{"formula": "rock-salt ZrN", "sg": "Fm-3m", "experiment": "bulk modulus 248 GPa", "xc": "optB88-vdW", "compression modulus [GPa]": 243}
{"formula": "Ge5Si3", "sg": "P3m1", "case": "+1% biaxial strain in the (0001) plane", "xc": "Tersoff (force field)", "strain energy Es [meV atom⁻¹]": 2.504, "half-trace of the in-plane stress tensor (compression negative) [GPa]": 1.867}
{"formula": "V3RbGe2O9", "sg": "P6_3/mmc", "xc": "PBE+U", "net magnetization [μB/atom]": 0.40}
{"formula": "AlScLa2O6", "sg": "P-6m2", "xc": "AM05", "harmonic mean of the directional hole effective masses [mₑ]": 2.101}
{"formula": "ordered MgGe0.5Si0.5O3", "sg": "Cc", "xc": "SevenNet-0 (machine-learned potential)", "compression modulus [GPa]": 93}
{"formula": "ordered HgS0.8Te0.2", "sg": "I-4m2", "xc": "PET-OMat-S (machine-learned potential)", "single-crystal elastic constant C44 [GPa]": 13.85, "VRH Poisson's ratio": 0.373, "longitudinal wave speed cL in a polycrystal [km s⁻¹]": 2.918, "transverse wave speed cT in a polycrystalline solid [km s⁻¹]": 1.313, "Debye temperature derived from elastic moduli [K]": 143.8}
{"formula": "PdNiAs", "sg": "P-62m", "case": "+1.2% uniaxial strain along [11-20]", "xc": "optB88-vdW", "density of electronic states g(E) within roughly 0.2 eV on either side of the Fermi level [states/eV per atom]": 0.685, "strain energy Es [meV atom⁻¹]": 0.505, "applied uniaxial stress (σ > 0 for tension) [GPa]": 0.944}
{"formula": "YIn2ScN4", "sg": "P3m1", "xc": "LDA", "enthalpy of formation [eV per atom]": -1.09}
{"formula": "PdNi", "sg": "R-3m", "case": "+0.75% biaxial strain in the (0001) plane", "xc": "MEAM (force field)", "strain energy Es [meV atom⁻¹]": 1.500, "half-trace of the in-plane stress tensor (compression negative) [GPa]": 2.372}
{"formula": "V2SrC2", "sg": "P4mm", "case": "ferromagnetic", "xc": "PBE", "net magnetization [μB/atom]": 0.10}
{"formula": "LaRbS2", "sg": "R-3m", "experiment": "volume 30.54 Å³/atom (293 K, diffraction)", "xc": "PBEsol", "volume per atom [Å³ per atom]": 29.7}
{"formula": "BiCuCs2Cl6", "sg": "Fm-3m", "case": "P = 4 GPa", "xc": "PW91", "calculated bandgap energy [eV]": 0.89}
{"formula": "Fe5Y3GeO14", "sg": "P3", "xc": "PBE+U", "unit-cell edge length a [Å]": 8.033, "c-axis length [Å]": 5.188}
{"formula": "Zn3SeTe2", "sg": "P3m1", "xc": "PBEsol", "density ρ [g/cm3]": 5.639, "mean nearest-neighbor separation [Å]": 2.531, "unit-cell edge length a [Å]": 4.193, "c-axis length [Å]": 20.51, "average distance from the Zn site to its 4 nearest neighbors [Å]": 2.568}
{"formula": "FeCu4As2O10", "sg": "P-1", "xc": "r2SCAN", "net magnetization [μB/atom]": 0.12}
{"formula": "MoWC", "sg": "Pnc2", "xc": "r2SCAN", "unit-cell edge length a [Å]": 5.217, "unit-cell parameter b [Å]": 4.730, "c-axis length [Å]": 6.063, "density ρ [g/cm3]": 12.95, "mean nearest-neighbor separation [Å]": 2.103, "minimum distance from W to its nearest neighbors [Å]": 2.099}
{"formula": "In2Sc2YN5", "sg": "R3m", "case": "biaxially strained by -1% in the (0001) plane", "xc": "PBEsol", "strain energy Es [meV atom⁻¹]": 3.462, "half-trace of the in-plane stress tensor (compression negative) [GPa]": -4.358}
{"formula": "CuCoFe2", "sg": "P2/m", "case": "biaxially strained by +3.6% in the (001) plane", "xc": "PBEsol", "density of electronic states g(E) within roughly 0.2 eV on either side of the Fermi level [states/eV per atom]": 0.974, "Fermi-surface average of vF [10⁵ m/s]": 2.689, "DOS spin polarization near EF [%]": -61.59, "largest atomic spin magnetic moment [Bohr magnetons]": 2.607}
{"formula": "ordered Cd0.75Zn0.25Se", "sg": "P3m1", "case": "biaxially strained by -1.5% in the (0001) plane", "xc": "MACE-MPA-0 (machine-learned potential)", "volume per atom [Å³ per atom]": 28.0}
{"formula": "AgNaB2Te4", "sg": "I422", "xc": "PBE", "remark": "doubtful", "density of electronic states g(E) within roughly 0.2 eV on either side of the Fermi level [states/eV per atom]": 0.080}
{"formula": "VK2PO6", "sg": "Fm-3m", "case": "P = 9 GPa", "xc": "PBE", "calculated bandgap energy [eV]": 0.61}
{"formula": "perovskite MgKF3", "sg": "Pm-3m", "experiment": "volume 12.67 Å³/atom (diffraction)", "xc": "MS2", "volume per atom [Å³ per atom]": 12.8}
{"formula": "VWN2", "sg": "P4/mmm", "xc": "r2SCAN", "remark": "doubtful", "density of electronic states g(E) within roughly 0.2 eV on either side of the Fermi level [states/eV per atom]": 0.700, "Fermi-surface average of vF [10⁵ m/s]": 4.592}
{"formula": "Al2InN2As", "sg": "Imm2", "xc": "PBE", "remark": "doubtful: it includes the strain energy of another functional's geometry", "enthalpy of formation [eV per atom]": -0.72}
{"formula": "HfSiO4", "sg": "P2_1", "experiment": "HfSiO4 (zircon type (hafnon), I41/amd): density 6.97 g/cm³ (synthetic)", "xc": "PBEsol", "density ρ [g/cm3]": 7.371, "mean nearest-neighbor separation [Å]": 1.778, "unit-cell edge length a [Å]": 4.573, "unit-cell parameter b [Å]": 5.040, "c-axis length [Å]": 5.293, "conventional-cell β [deg]": 91.96}
{"formula": "Fe4NiCo3", "sg": "Im-3m", "xc": "LDA (VWN)", "net magnetization [μB/atom]": 2.08}
{"formula": "GeSi2", "sg": "Cm", "case": "+0.75% uniaxial deformation along [001]", "xc": "PBE", "maximum first-shell Si–neighbour separation r_max [Å]": 2.447, "mean lateral strain ε_lat [%]": -0.180}
{"formula": "Mg2GaAl3O8", "sg": "C2/m", "case": "-2.4% biaxial strain in the (100) plane", "xc": "LDA", "calculated bandgap energy [eV]": 3.80}
{"formula": "CoRu", "sg": "C2/m", "xc": "PBEsol", "remark": "doubtful: it includes the strain energy of another functional's geometry", "enthalpy of formation [eV per atom]": 0.14}
{"formula": "Ti2PbBaO6", "sg": "P4/mmm", "case": "biaxially strained by -1.5% in the (001) plane", "xc": "SevenNet-0 (machine-learned potential)", "strain energy Es [meV atom⁻¹]": 5.656, "half-trace of the in-plane stress tensor (compression negative) [GPa]": -4.831}
{"formula": "HfZrPbBaO6", "sg": "Pmmm", "xc": "HSE06", "calculated bandgap energy [eV]": 4.76}
{"formula": "AlInO3", "sg": "R32", "case": "-1.5% uniaxial deformation along [1-100]", "xc": "HSE06@PBE", "calculated direct band gap [eV]": 4.543}